First-principles data

rev-vdW-DF2 on r²SCAN+rVV10 geometries run on one In atom on free-standing monolayer 1T-PtSe2 with one Pt vacancy (remark: not checked against measurements; may not be converged; a trap on the path costs more to leave; from below, a trap on the path costs more to leave; leaving the opening costs more) finished: through-sheet diffusion barrier from above, starting at the landing site = 0.72 eV, energy barrier for penetration through the sheet from below, measured from the landing site = 1.34 eV
PBEsol on r²SCAN+rVV10 geometries run on 180° domain wall on (010) in polar orthorhombic (Pca21) Hf0.958Si0.042O2, tetragonal component conserved, polar layers matched across the boundary, one sample of random alloy disorder on 216 sites (remark: not checked against measurements; the walls aren't all flat) finished: wall energy = 158 mJ/m², mean barrier for the wall to move one step, held flat (with oxygen staying in its cation tetrahedron) = 104 mJ/m²
LAK on r²SCAN geometries run on amorphous In-Ga-Zn-O (In:Ga:Zn = 2:2:1), Ga atom (bonded to 5 O at 1.85 to 2.22 Å), pristine, quenched model 5 (remark: such values missed their lab check; a learned potential made the glass) finished: C_Q(⁷¹Ga) = -12.0 MHz
r²SCAN on HSE06 geometries run on alpha-quartz SiO2 (P3221), As on Si's site next to interstitial O, charge 0, spin 1/2, about C1 symmetry, nucleus: As with 5 O at 1.71 to 1.78 Å, part of the defect, 1.72 Å from the atom with the most spin (remark: the isotropic part lacks core polarization; in a test radical the isotropic part was over 25% off the all-electron value) finished: ⁷⁵As isotropic hfcc = -127 MHz, ⁷⁵As anisotropic hyperfine constant b (A∥ = a + 2b) = -2.78 MHz
rev-vdW-DF2 run on niobium dioxide (NbO2) (I4_1/a, tetragonal) (remark: on a k-mesh that can miss the band edges) finished: theoretical band-gap energy = 0.25 eV [experiment: NbO2 (distorted rutile (low-temperature tetragonal), I41/a): band gap 0.57 eV (film, 20 nm, FTIR reflectance and transmittance)]
HSE06 run on diamond cubic silicon, substitutional Zn impurity, most stable configuration of each charge state finished: change in defect formation energy at -1.5% volumetric strain under hydrostatic deformation, charge state -2, Fermi level at the VBM = 19 meV, change in defect formation energy at +1.5% volumetric strain under hydrostatic deformation, charge state -2, Fermi level at the VBM = -23 meV, ΔE_f at -2% biaxial strain in the (001) plane, lowest-energy defect orientation, q = -2, E_F = E_VBM = -169 meV, ΔE_f at +2% biaxial strain in the (001) plane, lowest-energy defect orientation, q = -2, E_F = E_VBM = -384 meV, ΔE_form (-1% strain, uniaxial stress ∥ [110], q = -2, E_F at VBM, most stable orientation) = -141 meV, ΔE_form (+1% strain, uniaxial stress ∥ [110], q = -2, E_F at VBM, most stable orientation) = -89 meV
PBEsol on r²SCAN+rVV10 geometries run on free-standing ZrO2 slab (parent phase: tetragonal P42/nmc, orientation: (112), cation layers: 8), hkl in the 3.6 × 3.6 × 5.2 Å cell setting, O → 2 F substitution at a coverage of 3 per 37 Å² on each surface (remark: not checked against measurements) finished: parent bulk phase energy with the monoclinic (P21/c) bulk set to zero = 78.7 meV per cation
HSE06 run on 3C-SiC (F-43m), interstitial Zn, in the lowest form on its migration path (remark: not checked against measurements) finished: relaxation volume in charge state +2 with the Fermi level at the valence band maximum = 12.2 Å^3, defect relaxation volume in charge state +2 at E_F = E_CBM = 11.4 Å^3
r²SCAN+rVV10//rev-vdW-DF2 run on SiCl2N(CH3)2* → N(CH3)2* + SiCl2* on Si-terminated RhSi(011) (MnP type, lattice parameters b < a < c) (remark: not checked against measurements) finished: reaction energy at infinite separation of the adsorbed species = 0.34 eV
ωB97M-V without VV10//ωB97X-D3(BJ) run on gaseous Sn(hmds), name: (bis(trimethylsilyl)amido)tin (remark: not checked against measurements) finished: average static electronic dipole polarizability = 26.2 Å^3
scalar-relativistic Hartree-Fock run on Ca + Ga system (two neutral atoms in free space), b = 0 trajectory on the lowest electronic state found, as a function of relative translational energy (remark: not checked against measurements) finished: apsis of the collision at 1000 eV = 0.522 angstrom, apsis of the collision at 3000 eV = 0.353 angstrom
RPBE//rev-vdW-DF2 run on the reaction Mo((CH3)3CN)2* → Mo((CH3)3CN)* + (CH3)3CN* on Mo(321) (remark: this method puts whole depositions too far uphill) finished: reaction energy at infinite separation of the adsorbed species = -0.41 eV